Computed values

Within SCAN, Co2PtRuSi4 [Pm] is found to have a near-Fermi-level density of states (DOS, window half-width ≈ 0.2 eV) of 0.346 states/eV per atom.

Within GGA-PBEsol, SnV4Ge5 [Imm2] (on the lattice of SnSi4Ge5) (remark: doubtful) is found to have a near-Fermi-level density of states (DOS, window half-width ≈ 0.2 eV) of 0.860 states/eV per atom, a spin polarization P close to the Fermi level of 11.81 % and a maximum site-projected spin moment of 1.039 μB.

Within rev-vdW-DF2, a freestanding sheet of Hf2VS6 is found to have a near-Fermi-level density of states (DOS, window half-width ≈ 0.2 eV) of 0.464 states/eV per atom, a spin polarization P close to the Fermi level of 95.02 % and a maximum site-projected spin moment of 0.962 μB.

tetragonal MnAu2 [I4/mmm] (-3% (001) biaxial strain) was studied in revPBE, where its near-Fermi-level density of states (DOS, window half-width ≈ 0.2 eV) equals 0.297 states/eV per atom, its average band velocity magnitude at E_F equals 8.612 10⁵ m/s, its spin polarization P close to the Fermi level equals 0.55 % and its maximum site-projected spin moment equals 3.878 μB. Experiment gives unstrained MnAu2 (I4/mmm) an ordered moment of 3.6 μB (powder, for Mn, 0 K, neutron diffraction).